{"compound": "ordered Sn0.5Ge0.5O2", "space_group": "Cmmm, no. 65", "system": "(100) facet, film thickness 12.9 Å", "method": "WC", "theoretical electronic band gap [eV]": 0.5}
{"compound": "niobium pyrophosphate", "space_group": "Pa-3, no. 205", "system": "Bi atom occupying a Nb lattice site (BiNb), site fraction 1/4", "method": "GGA-PBEsol", "lattice constant a [Å]": 8.381, "average bond length at the dopant site (6 nearest neighbors) [Å]": 2.326, "atomic volume change ΔΩ/Ω0 [%]": 0.974}
{"compound": "ordered Sn0.25Ge0.75", "space_group": "R3m, no. 160", "system": "(11-20) facet, H-capped slab of thickness 4.2 Å", "method": "PET-OMAD-S (machine-learned potential)", "excess energy per unit surface area vs. the bulk and free H2 molecules [J/m²]": 0.327}
{"compound": "silicon carbide", "space_group": "P3m1, no. 156", "experiment": "SiC (4-layer polytype, P63mc): band gap 3.27 eV (optical)", "method": "HSE", "theoretical widest band gap in the vicinity of the Fermi level [eV]": 2.667, "theoretical energy gap between occupied and unoccupied states [eV]": 2.667}
{"compound": "ordered Ga0.5Al0.5As0.5Sb0.5", "space_group": "Pmm2, no. 25", "system": "neutral Ga antisite on the Al site (GaAl), 32 atoms/cell", "method": "HSE06@PBE", "theoretical widest band gap in the vicinity of the Fermi level [eV]": 0.632, "theoretical energy gap between occupied and unoccupied states [eV]": 0.632}
{"compound": "ordered AlSe0.75S0.25", "space_group": "P3m1, no. 156", "system": "Cd atom occupying an Al lattice site (CdAl) (site 2 of 4), site fraction 1/16", "method": "LDA", "remark": "doubtful", "total magnetic moment per cell [Bohr magnetons]": 0.018, "maximum spin magnetic moment on a single atom [Bohr magnetons]": 0.001}
{"compound": "Al6Sb4AsP", "space_group": "P2, no. 3", "system": "Sn atom occupying a Sb lattice site (SnSb) (site 1 of 2), site fraction 1/8", "method": "GGA-PBE", "remark": "doubtful", "total magnetic moment per cell [Bohr magnetons]": 0.163, "maximum spin magnetic moment on a single atom [Bohr magnetons]": 0.036}
{"compound": "TaTi4C5", "space_group": "R-3m, no. 166", "system": "N atom occupying a C lattice site (NC) (site 2 of 3), doped with 20% nitrogen", "method": "LDA", "near-Fermi-level density of states (DOS, window half-width ≈ 0.4 eV) [states/eV per atom]": 0.284}
{"compound": "ZrSnS4", "system": "ultrathin sheet", "method": "RPBE", "conduction band minimum below the vacuum level [eV]": 6.1}
{"compound": "AgCuAl", "space_group": "Imm2", "method": "GGA-PBEsol", "lowest optical phonon frequency at Γ (imaginary shown as negative) [cm⁻¹]": 142.0}
{"compound": "ordered InGa0.5Al0.5O3", "space_group": "R3, no. 146", "system": "Zn atom occupying a Ga lattice site (ZnGa), site fraction 1/4", "method": "GGA-PBE", "lattice constant a [Å]": 5.276, "unit cell dimension c [Å]": 13.88, "average bond length at the dopant site (6 nearest neighbors) [Å]": 2.143, "atomic volume change ΔΩ/Ω0 [%]": 1.001}
{"compound": "BN", "space_group": "F-43m", "system": "(110) surface, 11.5 Å film", "experiment": "BN (cubic, F-43m): electron affinity -0.3 eV", "method": "r²SCAN", "conduction band minimum below the vacuum level [eV]": 3.8}
{"compound": "Ca2Cu", "space_group": "Pnma, no. 62", "method": "r²SCAN", "near-Fermi-level density of states (DOS, window half-width ≈ 0.4 eV) [states/eV per atom]": 0.718}
{"compound": "Co2Pd", "space_group": "Immm, no. 71", "method": "GGA-PBEsol", "average volume per atom [Å³/atom]": 12}
{"compound": "2H-tin disulfide", "system": "ultrathin sheet, 2L", "experiment": "SnS2 (P-3m1): ionisation energy 6.44 eV (single crystal, 300 K, slight surface contamination, possible band bending, XPS)", "method": "PBE+D3(BJ)", "E_vac − E_VBM [eV]": 6.7}
{"compound": "ZrNb2N3", "space_group": "Amm2, no. 38", "method": "PET-MAD-S 1.6 (machine-learned potential)", "average volume per atom [Å³/atom]": 11}